Simulation summary

ordered W0.5Mo0.5Se2 (#187) | GFN1-xTB (tight binding) (remark: doubtful: it relaxed to a cell whose proportions differ from the given one's by over 8%) | computed band-gap energy: 1.1 eV; vs observed: W0.5Mo0.5Se2 (monolayer, P63/mmc): optical gap = 1.65 eV (monolayer, 12 K, photoluminescence)
ScBiFe2O6 (R3), no spin | r²SCAN+rVV10 (remark: doubtful: it includes the strain energy of another functional's geometry) | energy relative to the ferromagnetically initialized state: 1091 meV per Fe atom
InY2AlN4 (#156), P3m1-ordered, unlike-pair fraction 20% | MACE-MPA-0 (machine-learned potential) | formation enthalpy: -1.0 eV per atom
GaAlO3 (R-3c) | SevenNet-l3i5 (machine-learned potential) | formation enthalpy: -2.3 eV per atom
NiPd (#99) | MEAM (force field) | bulk modulus: 188 GPa
YTaO4 (#65) | SevenNet-0 (machine-learned potential) | volume: 14 Å³ per atom; vs observed: YTaO4 (P2/c): volume = 12.25 Å³/atom (diffraction)
rock-salt NbC | DFT (LDA) | average DOS within approximately ±0.2 eV of the Fermi level: 0.364 states/eV per atom
Hf5CN4 (#166), -1.2% isotropic strain within the (0001) plane | DFT (PBEsol) | lattice parameter a: 3.162 Å | lattice parameter c: 39.47 Å | calculated density: 14.00 g/cm^3 | mean nearest-neighbour (NN) spacing: 2.241 Å | shortest C–neighbor distance in the first coordination shell: 2.245 Å | longest C–neighbour distance in the first coordination sphere: 2.245 Å
ZrVN2 (#123), ε_[110] = +1.5%, uniaxial | DFT (PBE) | computed band-gap energy: 0.0 eV
PbZn3Se2Te2 (#8) | DFT (PBEsol) | computed Eg (direct): 1.233 eV
hcp Ni (#194) | DFT (PBE) | average DOS within approximately ±0.2 eV of the Fermi level: 2.088 states/eV per atom | spin polarization near the Fermi level: -83.39 % | max. atomic spin moment ms: 0.620 μB; vs observed: Ni (fcc, Fm-3m): ordered moment = 0.6 μB (for Ni, 0 K, neutron diffraction)
ordered Sn0.25Ge0.75Te (#65) | SCAN (remark: doubtful: it includes the strain energy of another functional's geometry) | formation enthalpy: -0.1 eV per atom
Zn3P2 (#164) | PBEsol+D3(BJ) | average DOS within approximately ±0.2 eV of the Fermi level: 0.203 states/eV per atom
MgGeN2 (#14), +2% isotropic strain within the (010) plane | DFT (PBEsol) | longest N–neighbour distance in the first coordination sphere: 2.151 Å | strain along the (010) plane normal: -1.987 %
Ga2AlN3 (#186) | optB88-vdW (remark: doubtful: it includes the strain energy of another functional's geometry) | relative energy vs. the P3m1 ordering with 17% heteroatomic pairs: -0.075 meV atom⁻¹
Pb2RuNbO6 (#87) | DFT (PBE) | volume: 13 Å³ per atom
NbPI (#187) | rev-vdW-DF2 | volume: 25 Å³ per atom
Al3Se2S (#8) | PBE+D3(BJ) (remark: doubtful) | average electron effective mass: 0.45 m₀
La2Pt3Pd3 (#115) | DFT (PBEsol) (remark: doubtful) | average DOS within approximately ±0.2 eV of the Fermi level: 0.538 states/eV per atom
MnGe (#198) | DFT (PBEsol) | volume: 13 Å³ per atom
Hg3SSe2 (#164), lattice fixed to that of Cd3SSe2 | DFT (r2SCAN) (remark: doubtful) | average DOS within approximately ±0.2 eV of the Fermi level: 0.416 states/eV per atom
Rh5PtB6 (R32), -1% biaxial strain in the (0001) plane | DFT (PBEsol) | volume: 10 Å³ per atom
TaWCN (Pmn21) | PET-MAD-S 1.6 (machine-learned potential) | bulk modulus: 290 GPa
RbCuO (#139), I4/m starting geometry | DFT (r2SCAN) | energy relative to the I4/mmm phase: 0.00 meV atom⁻¹
SnZnO2 (P4mm) | HSE06@PBE | computed band-gap energy: 2.2 eV
SnGe3Se4 (P-1) | DFT (PBE) | harmonic mean of the directional hole effective masses: 0.332 m₀
Ge2SSe (Pmn21) | DFT (LDA) | lowest ω_opt(Γ) (< 0 if imaginary): 44.55 cm⁻¹
CoNiSi4 (R-3m), -1% biaxial strain in the (10-10) plane | DFT (PBEsol) | average DOS within approximately ±0.2 eV of the Fermi level: 0.175 states/eV per atom | strain energy Es: 2.593 meV atom⁻¹ | mean biaxial stress (tension positive): -3.324 GPa
KNaH4N2 (Pm) | DFT (PBEsol) | computed Eg (direct): 2.007 eV
tetradymite-type Sb2SeTe2 (#166), -1.6% isotropic strain within the (0001) plane | PET-OMat-S+D3(BJ) (machine-learned potential) | strain energy Es: 3.228 meV atom⁻¹ | mean biaxial stress (tension positive): -1.141 GPa
ordered Si0.25Ge0.75 (#115) | GFN1-xTB (tight binding) | volume: 24 Å³ per atom
KLaSn2O6 (#38), +2% isotropic strain within the (010) plane | DFT (r2SCAN) | average electron effective mass: 0.20 m₀